DFT (r2SCAN) gives PbMgS₂ in P3m1, No. 156 (remark: doubtful) a harmonic mean of the directional hole effective masses of 0.661 m0.

DFT (PBE) gives Ga₅AlP₅As in Cm, No. 8 (at 1 GPa) a harmonic mean of the directional hole effective masses of 0.214 m0.

DFT (PBE) gives Sn₂Ge₂SeTe₃ in Cm, No. 8 (remark: doubtful: the gap is so narrow that the bands may be inverted) a harmonic mean of the directional hole effective masses of 0.302 m0.

DFT (PBEsol) gives TiWO5 in Pmc21 (remark: doubtful) a harmonic mean of the directional hole effective masses of 3.858 m0.

DFT (r2SCAN) predicts that Janus SnSSe in P3m1 has a harmonic mean of the directional hole effective masses of 0.695 m0.

DFT (PBEsol) gives AlGa₂As₃ in I4̄m2, No. 119 (on the lattice of AlGa2P3) a harmonic mean of the directional hole effective masses of 0.187 m0.

PBE+D4 gives NaLi₂Bi₃S₆ in C2/m, No. 12 (+3% biaxial strain in the (010) plane) (remark: doubtful) a harmonic mean of the directional hole effective masses of 0.594 m0.

DFT (PBE) predicts that ZrSiO₄ in Cmmm, No. 65 has a harmonic mean of the directional hole effective masses of 1.746 m0.

PBE+D3(BJ) predicts that AuGaBr₄ in C2/m, No. 12 (on the lattice of AuInBr4) (remark: doubtful) has a harmonic mean of the directional hole effective masses of 1.965 m0.

DFT (PBEsol) predicts that CdZnTi2O6 in R3 (+0.5% biaxial strain in the (0001) plane) (remark: doubtful) has a harmonic mean of the directional hole effective masses of 1.769 m0.

DFT (PBE) predicts that CsRbSnBr₃I₃ in C2, No. 5 has a harmonic mean of the directional hole effective masses of 1.035 m0.

vdW-DF2 predicts that MgZn₃Se₄ in Cm, No. 8 has a harmonic mean of the directional hole effective masses of 0.266 m0, an isotropic shear modulus μ (Hill approximation) of 20.80 GPa, a VRH-averaged elastic modulus E of 54.54 GPa, a VRH Poisson's ratio of 0.311 and an aggregate compressional wave velocity VP of 4.259 km s⁻¹.

DFT (PBEsol) predicts that SnGeC₂ in Cm, No. 8 has a harmonic mean of the directional hole effective masses of 0.376 m0.

DFT (PBE) gives Sc₂CdS₄ in I4̄2d, No. 122 a harmonic mean of the directional hole effective masses of 0.851 m0.

rSCAN gives cubic perovskite SrTiO₃ (+3% uniaxial strain along [111]) a harmonic mean of the directional hole effective masses of 1.219 m0.

rVV10 predicts that hexagonal BN (-1% biaxial strain in the (0001) plane) (remark: doubtful) has a harmonic mean of the directional hole effective masses of 0.949 m0.

DFT (PBEsol) predicts that HfSi3O8 in P3 (at 1.5 GPa) has a harmonic mean of the directional hole effective masses of 2.257 m0.

DFT (r2SCAN) predicts that GeSi₇C₈ in P3m1, No. 156 (-0.75% uniaxial strain along [0001]) has a harmonic mean of the directional hole effective masses of 0.603 m0.

DFT-LDA predicts that Hg₁₁Ga₄P₄Cl₁₆ in C2/m, No. 12 (-2% uniaxial strain along [001]) (remark: doubtful) has a harmonic mean of the directional hole effective masses of 7.268 m0.

DFT (PBE) predicts that Mg₃SeTe₂ in P6̄m2, No. 187 has a harmonic mean of the directional hole effective masses of 0.403 m0.

DFT (PBEsol) predicts that cubic double perovskite Ba₂BiTaO₆ (+1% uniaxial strain along [111]) (remark: doubtful) has a harmonic mean of the directional hole effective masses of 0.356 m0.

DFT (PBEsol) predicts that cuprite Cu₂O (-1.2% biaxial strain in the (110) plane) has a harmonic mean of the directional hole effective masses of 0.342 m0, an E_strain of 0.366 meV/atom and a mean in-plane normal stress in the tension-positive convention of -0.332 GPa. Experiment gives unstrained Cu2O (cuprite, Pn-3m) a hole mass of 0.575 m_e (time-resolved cyclotron resonance).

PBE+D3(BJ) gives W₃MoS₆Se₂ in P3m1, No. 156 (-1.5% uniaxial strain along [11-20]) a harmonic mean of the directional hole effective masses of 0.751 m0, an E_strain of 3.135 meV/atom and a σ (uniaxial, tension positive) of -3.607 GPa.

DFT (PBE) predicts that Al₂AsSb in Cm, No. 8 (Cm order with 61% unlike pairs) has a harmonic mean of the directional hole effective masses of 0.189 m0.

DFT (r2SCAN) predicts that LuScSi₂O₇ in C2, No. 5 has a harmonic mean of the directional hole effective masses of 3.115 m0.

DFT (PBEsol) predicts that thortveitite-type Cd₂As₂O₇ in C2/m, No. 12 has a harmonic mean of the directional hole effective masses of 1.607 m0.

DFT (PBE) predicts that Ge3Hf3N8 in P-6 (-3% biaxial strain in the (0001) plane) has a harmonic mean of the directional hole effective masses of 1.557 m0, an E_strain of 21.16 meV/atom and a mean in-plane normal stress in the tension-positive convention of -7.126 GPa.

DFT (r2SCAN) predicts that perovskite YCrO₃ (-1% biaxial strain in the (100) plane) (remark: not the ground state) has a harmonic mean of the directional hole effective masses of 2.635 m0, a maximum local spin moment of 2.819 μB, an E_strain of 2.478 meV/atom and a mean in-plane normal stress in the tension-positive convention of -3.400 GPa. In the lab, unstrained YCrO3 (Pnma) shows an ordered moment of 2.96 μB (for Cr, 4.2 K).

PBE+D3(BJ) predicts that Li2SrSnS4 in I-42m (+2.4% uniaxial strain along [100]) has a harmonic mean of the directional hole effective masses of 0.746 m0, an E_strain of 2.519 meV/atom and a σ (uniaxial, tension positive) of 1.638 GPa.

DFT (r2SCAN) gives tetragonal SrBi₂Ta₂O₉ a harmonic mean of the directional hole effective masses of 1.621 m0.

DFT-LDA predicts that Al4PAs3 in P-43m has a harmonic mean of the directional hole effective masses of 0.250 m0.

DFT (PBEsol) predicts that Ag₂MgGeS₄ in I4̄, No. 82 has a harmonic mean of the directional hole effective masses of 0.546 m0.